First-principles data

Al₂B₃N₅ (space group No. 5), +3% biaxial strain parallel to (001) / PBE0@PBE / calculated smallest direct gap: 5.868 eV
shandite-type Ni3Sn2S2 (space group R-3m), +3% biaxial strain in the (11-20) plane / DFT (PBEsol) / lattice constant a: 5.509 Å / lattice constant c: 13.43 Å / density: 6.940 g/cm³ / mean distance to the nearest neighbour: 2.318 Å / shortest distance from S to its first shell of neighbours: 2.171 Å / longest distance from S to its first shell of neighbours: 2.182 Å; vs lab value: unstrained Ni3Sn2S2 (rhombohedral, R-3m): density 6.97 g/cm³ (calculated from X-ray cell); unstrained Ni3Sn2S2 (shandite, rhombohedral, R-3m): a = 5.468, c = 13.192 Å (293 K, hexagonal setting, powder XRD)
Hg4Te3Se (space group P-43m) / Stillinger-Weber (force field) / lowest optical phonon at the zone centre (negative if imaginary): 53.43 cm⁻¹
PtPdSi (space group No. 216), -1.5% biaxial strain parallel to (001) / DFT (PBE) / density of states within about 0.2 eV of the Fermi level: 0.363 states/eV per atom / mean Fermi velocity: 7.908 10⁵ m/s / mean in-plane stress, positive in tension: -0.233 GPa